{"compound": "CdCl4Mg", "system": "freestanding sheet, uniaxially strained in-plane by +2%, normal to a shortest lattice vector", "method": "PET-OMAD-S+D3(BJ) (machine-learned potential)", "lowest optical phonon frequency at Γ (imaginary shown as negative) [cm-1]": 67.41}
{"compound": "AgLiO6Ta2", "space_group": "Cmmm", "system": "at 12 gigapascals", "method": "HSE06@PBE", "theoretical band-gap energy [eV]": 3.18}
{"compound": "AlCu", "space_group": "Pm-3m", "system": "at 6 gigapascals", "experiment": "AlCu (C2/m) at ambient pressure: volume 14.03 Å³/atom (diffraction)", "method": "PET-OMAD-S (machine-learned potential)", "V/N [A^3/atom]": 12.3}
{"compound": "magnetite (Fe3O4)", "space_group": "Fd-3m", "experiment": "density 5.2 g/cm³ (293 K), a = 8.37 Å (inverse spinel, X-ray diffraction)", "method": "DFT (PBEsol)", "crystal density [g/cm^3]": 5.445, "nearest-neighbor distance averaged over all atoms [Å]": 1.905, "lattice parameter along the a axis [Å]": 8.267, "average distance from the Fe site to its first coordination shell [Å]": 1.986}